Calculated properties

When mercuric telluride [C222, No. 21] is calculated with HSE06, the calculated band gap is 0.00 eV. Experimentally, HgTe (F-43m) has a band gap of 0 eV (a semimetal, at an unstated temperature).
When Lu₄Ba₃O₉ [R32, No. 155] (shear strain of +3.6% between the [112̄0] and [11̄00] directions) is calculated with HSE06, the calculated band gap is 4.70 eV. Experiment gives unstrained Lu4Ba3O9 (R3) a band gap of 5.64 eV (powder, diffuse reflectance).
We ran GW (G0W0 from r²SCAN) on Ti₂BaSrN₄ [P4mm, No. 99] and found that its calculated band gap is 1.89 eV.
We ran r2SCAN on SrGeSn₂O₆ [Imm2, No. 44] and found that its calculated band gap is 1.86 eV.
When vanadium(III) oxybromide [Pmmn, No. 59] is calculated with optB88-vdW, the calculated band gap is 0.00 eV.
When wolframite-type scandium tantalate is calculated with r²SCAN0, the calculated band gap is 6.95 eV.
We ran PBEsol on arsenic(III) oxide [P31c, No. 159] (under an applied pressure of 10 GPa) and found that its calculated band gap is 2.04 eV. Experimentally, As2O3 (phase not stated) at ambient pressure has a band gap of 4.0 eV.
We ran TASK on Cd₂Cs₂SSe₂ [C2/m, No. 12] and found that its calculated band gap is 2.92 eV.
When Ca3Zn2Ga [P4/mmm] (+0.5% biaxial strain in the (100) plane) is calculated with HSE06, the calculated band gap is 0.00 eV.
When Al₃CuAgLa [P6̄m2, No. 187] is calculated with SCAN+rVV10, the calculated band gap is 0.00 eV.
When AlBSb₂ [Pmn2₁, No. 31] is calculated with HSE06, the calculated band gap is 0.47 eV.
We ran HSE06 on Sc₂NS [R3m, No. 160] and found that its calculated band gap is 0.00 eV.
When Nb5In [P4/mmm] (+1.2% biaxial strain in the (001) plane) is calculated with HSE06, the calculated band gap is 0.00 eV.
When GaAlMn₂LaGe [P4mm, No. 99] is calculated with PBEsol+SOC, the calculated band gap is 0.00 eV.
We ran r2SCAN on strontium orthogermanate [P2₁/m, No. 11] and found that its calculated band gap is 4.39 eV.
When Al₄N₃P [I4̄2m, No. 121] is calculated with HSE06, the calculated band gap is 1.91 eV.